First-principles data

| formula | space group | method | V/N [A^3/atom] | experiment |
|---|---|---|---|---|
| SrGa2Se4 (strontium gallium selenide) | Cc, monoclinic | r²SCAN+D3 | 26.9 | - |
| CdGaAlS4 (cadmium gallium aluminum sulfide) | I-4, tetragonal | HSEsol | 21.9 | - |
| CdIBr | P3m1, trigonal | r²SCAN+rVV10 | 32.3 | - |
| Na3MgAsS | P21/m | r²SCAN+rVV10 | 21.3 | - |
| SrPdTl2 | Cmcm | DFT-PBE | 26.8 | volume 25.20 Å³/atom (273 K, diffraction) |
| CsCuHfS3 | Cmcm | DFT-PBE | 24.2 | - |
| LiCuTe (lithium copper telluride) | F-43m, cubic | DFT (r2SCAN) | 18.9 | - |
| Cs2RbHgF5 (cesium rubidium mercury fluoride) | Pmc21, orthorhombic | DFT (r2SCAN) | 23.1 | - |
| BaAgAs (barium silver arsenide) | P63/mmc, hexagonal | HSEsol | 26.8 | volume 27.32 Å³/atom (diffraction) |
| Ti4NbOs2Cu intermetallic | P4/mmm, tetragonal | DFT (r2SCAN) | 15.1 | - |
| Rb2KNiF6 (rubidium potassium nickel fluoride) | I4/mmm, tetragonal | r²SCAN+U | 16.6 | - |
| beta-CrPO4 | - | DFT (r2SCAN) | 10.3 | CrPO4 (Imma): volume 11.74 Å³/atom (diffraction) |
| SbF3 | Ama2, orthorhombic | r²SCAN+D3 | 15.9 | volume 16.76 Å³/atom (diffraction) |
| RbCu2VS4 | Ama2 | DFT-PBE | 23.9 | volume 22.71 Å³/atom (293 K, diffraction) |
| zincblende LiBr | - | r²SCAN+rVV10 | 24.4 | LiBr (Fm-3m): volume 20.81 Å³/atom (diffraction) |
| CoO2 (cobalt oxide) | C2/m, monoclinic | DFT (r2SCAN) | 10.2 | CoO2 (Cm): volume 10.12 Å³/atom (diffraction) |